formula & space group & system & measured & theory & volume [Å³ per atom] \\
\hline
monoclinic Au₈AgSi₂ & C2/m, no. 12 & - & - & GGA-PBEsol & 17 \\
Cu2ZnSnS4 & I-42m & - & Cu2ZnSnS4 (I-4): volume 20.02 Å³/atom (293 K, diffraction) & BEEF-vdW & 21 \\
trigonal Pb₃Nb₂ZrO₉ & P-3m1, no. 164 & - & - & GAM & 14 \\
Hf4ZrS9Te & P3m1 & -0.5% biaxial strain in the (0001) plane & - & rev-vdW-DF2 & 23 \\
In4PAsSb2 & Aem2 & at 0.5 GPa & - & GAM & 33 \\
MgTi2TaO6 & R3 & - & - & r²SCAN & 11 \\
tetragonal TiRh₄ZnCdAl & P4mm, no. 99 & +3% uniaxial strain along [001] & - & r²SCAN & 14 \\
rhombohedral Mg₂LaTaO₆ & R-3, no. 148 & at 5 GPa & - & PET-MAD-S 1.6 (machine-learned potential) & 12 \\
WIrCoCu & F-43m & at 2 GPa & - & GGA-PBEsol & 13 \\
orthorhombic Cu₆GaSb & Pmm2, no. 25 & at 15 GPa & - & SevenNet-0 (machine-learned potential) & 12 \\
orthorhombic carbon disulphide (CS₂) & Pbcn, no. 60 & at 2 GPa & - & DFT-LDA & 19 \\
rhombohedral CuGa₄MnSe₈ & R3m, no. 160 & - & - & GGA-PBEsol & 21 \\
tetragonal BaSr₂MgSb₂O & I4mm, no. 107 & - & - & r²SCAN & 30 \\
LuVO₃ perovskite & - & at 15 GPa & - & r²SCAN & 10 \\
ErSnO & P4/nmm & - & - & r²SCAN & 20 \\
orthorhombic TiNbMo₁₄ & Cmmm, no. 65 & - & - & r²SCAN & 16 \\
rhombohedral ordered AlAs₀.₈₇₅Sb₀.₁₂₅ & R3, no. 146 & - & - & r²SCAN & 22 \\
trigonal ordered In₀.₅Sc₀.₅N & P3m1, no. 156 & - & - & SevenNet-0 (machine-learned potential) & 14 \\
monoclinic Cu₂ZnSi₂ & C2/m, no. 12 & - & - & HSEsol & 14 \\
trigonal CdZn₂SeTe₂ & P3m1, no. 156 & - & - & TPSSh & 29 \\
tetragonal Ir₅Ni₂ & I4/mmm, no. 139 & at 2 GPa & - & GGA-PBEsol & 13 \\
triclinic BaAg₂SnSe₃Te & P1, no. 1 & -3% biaxial strain in the (001) plane & - & DFT-LDA & 26 \\
rhombohedral PtHgF₆ & R-3, no. 148 & -1.6% uniaxial strain along [0001] & - & SevenNet-0 (machine-learned potential) & 15 \\
tetragonal Ca₄AsSe₂Cl & I4/mmm, no. 139 & - & - & SCAN+rVV10 & 26 \\